| Compound | Space group | Case | Method | Remark | Result | experimental value |
|---|---|---|---|---|---|---|
| TmTa$_4$Mn$_8$ | #139 | - | DFT-PBE | - | lattice parameter a 8.885 angstrom; c lattice constant 4.782 angstrom | - |
| InGaAl₄Sb₆ | P3m1, no. 156 | -0.8% biaxial strain in the (0001) plane | DFT-PBE | - | strain energy 1.388 meV/atom; mean biaxial stress (tension positive) -0.870 GPa | - |
| ordered Mg$_{0.5}$Zn$_{0.5}$Se$_{0.5}$Te$_{0.5}$ | #25 | (001) biaxial strain, ε = +1.5% | GW (G0W0@PBEsol) | - | theoretical direct gap E$_g$,dir 2.250 eV | - |
| w-aluminium nitride | - | +1.5% strain along the [11$\bar{2}$0] axis, no transverse cell relaxation | HSE06@PBE | - | theoretical direct gap E$_g$,dir 5.352 eV | unstrained AlN (wurtzite, P63mc): band gap = 6.2 eV (300 K, direct) |
| AlVN$_2$H | #187 | (0001) biaxial strain, ε = +2% | PET-OMat-S (machine-learned potential) | - | volume per atom 9.3 A^3/atom | - |
| Pd$_3$Nb$_2$Se$_8$ | #55 | uniaxial strain ∥ [100]: -3.6% | HSE06@PBE | doubtful: the k-points may have missed a band edge, or a crossing of bands | theoretical band gap 0.95 eV | - |
| TaNbC2 | P-6 | - | DFT-PBE | - | theoretical density 10.12 g/cc; average nearest-neighbour interatomic distance 2.169 angstrom; lattice parameter a 5.298 angstrom; c lattice constant 6.033 angstrom; ⟨d$_{NN}$⟩ (C site, 5-fold coordination) 2.195 angstrom | - |
| Mg$_3$H$_4$O$_5$ | #164 | uniaxial strain ∥ [1$\bar{1}$00]: +1.6% | MACE-MPA-0+D3(BJ) (machine-learned potential) | - | strain energy 1.189 meV/atom; tension-positive uniaxial stress 2.825 GPa | - |
| SnGe$_2$O$_6$ | #5 | (010) biaxial strain, ε = -2% | DFT-PBE | doubtful | direction-averaged hole mass m$_h$ (harmonic mean) 4.400 m_e | - |
| Pt$_5$TlSi | #123 | (001) biaxial strain, ε = +1.5% | PBE+rVV10L | - | density of states within about 0.2 eV of the Fermi energy 0.527 states/eV per atom | - |
| MgMnZn8O10 | P3m1 | - | PBE+U | - | lattice parameter a 3.306 angstrom; c lattice constant 26.57 angstrom | - |
| ordered W$_{0.75}$Mo$_{0.25}$SSe | #25 | (010) biaxial strain, ε = -1% | PBE+D3(BJ) | - | lattice parameter a 3.181 angstrom; unit-cell edge length b 12.50 angstrom; c lattice constant 5.510 angstrom; theoretical density 8.273 g/cc; average nearest-neighbour interatomic distance 2.463 angstrom; shortest W–neighbor distance in the first coordination shell 2.413 angstrom | - |
| GeSiCSn | #156 | (0001) biaxial strain, ε = -1% | optB88-vdW | - | volume per atom 18.9 A^3/atom | - |
| CuZr | Pm-3m | - | DFT-PBEsol | - | density of states within about 0.2 eV of the Fermi energy 1.321 states/eV per atom; ⟨v$_F$⟩ 3.101 10⁵ m/s; spin polarization near the Fermi level -3.70 %; maximum atom-resolved spin moment 0.104 Bohr magnetons | - |
| ScVGe4 | F222 | -0.5% biaxial strain in the (010) plane | DFT (LDA) | - | density of states within about 0.2 eV of the Fermi energy 0.447 states/eV per atom | - |
| ZrS$_2$ (zirconium disulphide) | #186 | - | rev-vdW-DF2 | - | volume per atom 22.7 A^3/atom | - |
| InSe (indium(II) selenide) | #140 | - | DFT-PBEsol | - | lowest zone-centre optic mode frequency (negative when imaginary) -43.23 1/cm | - |
| rock-salt titanium(III) nitride | - | biaxially strained by +1.5% in the (110) plane, cell otherwise fixed | DFT-PBE | - | lowest zone-centre optic mode frequency (negative when imaginary) 459.6 1/cm | - |
| MgTe | F-43m | - | DFT-PBE | - | shear modulus (VRH average) 12.51 GPa; Hill Young's modulus E$_H$ 33.44 GPa; elastic stiffness constant C$_{11}$ 44.31 GPa; elastic stiffness constant C$_{12}$ 28.92 GPa; elastic stiffness constant C$_{44}$ 17.33 GPa | - |
| ordered HfS$_{1.5}$Se$_{0.5}$ | - | free-standing 2D crystal, uniaxially strained in-plane by +0.75%, normal to a shortest lattice vector | PET-OMat-S+D3(BJ) (machine-learned potential) | - | strain energy 0.487 meV/atom; 2D uniaxial stress σ (positive in tension) 0.542 N/m | - |
| LiCrO$_2$ (lithium chromite) | #12 | - | DFT-PBEsol | - | maximum atom-resolved spin moment 2.232 Bohr magnetons | LiCrO2 (R-3m): ordered moment = 2.68 μB (for Cr, give or take 0.13) |
| YLuB4C4 | P4/m | - | DFT (r2SCAN) | - | formation enthalpy -0.56 eV/atom | - |
| Sb$_2$Se$_3$ (diantimony triselenide) | - | free-standing 2D crystal | LAK | - | electron affinity χ 4.78 eV | - |
| Cs2HgPBr6 | P4/mmm | - | MS2 | doubtful: it includes the strain energy of another functional's geometry | formation enthalpy -1.00 eV/atom | - |
| CuPt-type In$_{0.5}$Ga$_{0.5}$As | - | (0001) biaxial strain, ε = +1.6% | PET-OMat-S (machine-learned potential) | - | lowest zone-centre optic mode frequency (negative when imaginary) 44.15 1/cm | - |
| ordered LaSe$_{0.75}$S$_{0.25}$ | #221 | - | DFT (r2SCAN) | doubtful | density of states within about 0.2 eV of the Fermi energy 0.601 states/eV per atom | - |
| Cd$_2$OS | #156 | (0001) biaxial strain, ε = +1.2% | rev-vdW-DF2 | - | volume per atom 21.4 A^3/atom | - |
| HfTeSe | P3m1 | - | rev-vdW-DF2 | - | formation enthalpy -1.08 eV/atom | - |
| CuS | Pmmn | - | PBE+D3(BJ) | - | density of states within about 0.2 eV of the Fermi energy 0.561 states/eV per atom; ⟨v$_F$⟩ 4.363 10⁵ m/s | - |
| ordered HgCl$_{0.5}$I$_{0.5}$ | #107 | uniaxial strain ∥ [110]: +2% | r2SCAN+D3(BJ) | without LO-TO splitting | highest optical phonon frequency at Γ 250 1/cm | - |
| ordered Mg$_{0.25}$Zn$_{0.75}$O | #8 | (100) biaxial strain, ε = +2.4% | PW91 | doubtful: it includes the strain energy of another functional's geometry | strain energy 1.852 meV/atom | - |
| ZrTiO4 | P-4m2 | - | DFT-PBE | - | lattice parameter a 3.514 angstrom; c lattice constant 5.280 angstrom; theoretical density 5.174 g/cc; average nearest-neighbour interatomic distance 1.989 angstrom | ZrTiO4 (orthorhombic, Pbcn): density = 5.06 g/cm³ |